Within DFT-HSE06, alpha-PbO2-type germanium dioxide is found to have a theoretical smallest direct gap of 3.985 eV. In experiments on GeO2 (rutile, P42/mnm), the band gap is 4.68 eV (10 K, optical absorption).
Cs2GeF2Cl4 (I4/mmm) was studied in DD-RSH-CAM, where its theoretical smallest direct gap equals 7.163 eV.
strontium selenide (SrSe) (R3m, rhombohedral) was studied in DFT-HSE06, where its theoretical smallest direct gap equals 3.476 eV. In the lab, SrSe (NaCl structure, Fm-3m) shows a smallest direct gap of 4.47 eV (2 K, at X).
Within DFT-HSE06, Ga₂SeTe₂ (Imm2, orthorhombic) (pressure: 2 GPa) is found to have a theoretical smallest direct gap of 2.009 eV. When Ga2SeTe2 (defect zincblende with ordered vacancy planes, F-43m) at ambient pressure is measured, the band gap is 1.22 eV (optical transmission and reflectance).
Within TASK, Pb₅SSe₂Te₂ (R3m, rhombohedral) is found to have a theoretical smallest direct gap of 1.410 eV.
ordered In₀.₇₅Ga₀.₂₅Sb (P4̄3m, cubic) was studied in DFT-HSE06, where its theoretical smallest direct gap equals 0.281 eV.
Within DSH, NiAs-type MgTe (P63/mmc) (+3% shear strain between [1-100] and [11-20]) is found to have a theoretical smallest direct gap of 2.886 eV. Experiment gives unstrained MgTe (F-43m) a band gap of 3.6 eV.
Within evGW0@PBEsol, BaScSiF (P4/nmm, tetragonal) (biaxial ε_∥ = +0.75%, (100) plane) is found to have a theoretical smallest direct gap of 1.811 eV.
Within B1WC, ordered Si₀.₅Ge₀.₅ (R3̄m, rhombohedral) (biaxial ε_∥ = +1.5%, (0001) plane) is found to have a theoretical smallest direct gap of 0.998 eV.
ordered PbSe₀.₅Te₀.₅ (R3̄m, rhombohedral) (biaxial ε_∥ = -1.5%, (0001) plane) was studied in DFT-r2SCAN, where its theoretical smallest direct gap equals 0.825 eV. Measurements on unstrained PbSe0.5Te0.5 (alloy, Fm-3m) find a band gap of 0.3 eV (300 K, optical gap).
Within HISS+SOC, ordered BaSe₀.₂₅Te₀.₇₅ (Pmmm, orthorhombic) (pressure: 3 GPa) is found to have a theoretical smallest direct gap of 2.146 eV.
Within DFT-PBEsol, ZrTi₂Ni₃Si₃ (P3m1, trigonal) (biaxial ε_∥ = -1.5%, (0001) plane) is found to have a theoretical smallest direct gap of 0.919 eV.
Sn₃S₂Se₄ (Cm, monoclinic) (biaxial ε_∥ = +1.5%, (001) plane) was studied in rVV10, where its theoretical smallest direct gap equals 0.507 eV.
Within RS-DDH, CaMgAsO4F (C2/c) (at 4 GPa) is found to have a theoretical smallest direct gap of 8.202 eV.
Rb₂AuF (Cmcm, orthorhombic) was studied in DFT-HSE06, where its theoretical smallest direct gap equals 0.593 eV.
In₂AlAs₂Sb (I4̄m2, tetragonal) was studied in DFT-HSE06, where its theoretical smallest direct gap equals 0.755 eV.
ordered Rb₀.₅Li₀.₅Br (R3̄m, rhombohedral) was studied in DFT-HSE06, where its theoretical smallest direct gap equals 5.291 eV.
In2Si2O7 (C2/m) (-2.4% uniaxial strain along [010]) was studied in DFT-HSE06, where its theoretical smallest direct gap equals 4.895 eV.
Within vdW-DF2, CIN (R3m, rhombohedral) (pressure: 2 GPa) is found to have a theoretical smallest direct gap of 4.000 eV.
Ag₂ZnGeTe₄ (I4̄, tetragonal) (shear strain of +1.2% between the [100] and [001] directions) was studied in PBE0, where its theoretical smallest direct gap equals 1.452 eV.
tetragonal barium molybdate (uniaxial [100] strain of +1.6%) was studied in DFT-PBEsol, where its theoretical smallest direct gap equals 4.016 eV. In experiments on unstrained BaMoO4 (I41/a), the band gap is 4.43 eV (Urbach fit of absorption edge).
Within DFT-HSE06, B₂PAs (I4̄2d, tetragonal) (biaxial ε_∥ = +1.6%, (100) plane) is found to have a theoretical smallest direct gap of 2.077 eV.
TaRuSb (F4̄3m, cubic) (uniaxial [001] strain of +1.2%) was studied in GLLB-SC, where its theoretical smallest direct gap equals 2.349 eV.
Ag₂ZnSiSSe₃ (Cm, monoclinic) ((100) in-plane biaxial strain of -2.4%, no out-of-plane cell relaxation) was studied in DFT-PBEsol, where its theoretical smallest direct gap equals 0.764 eV.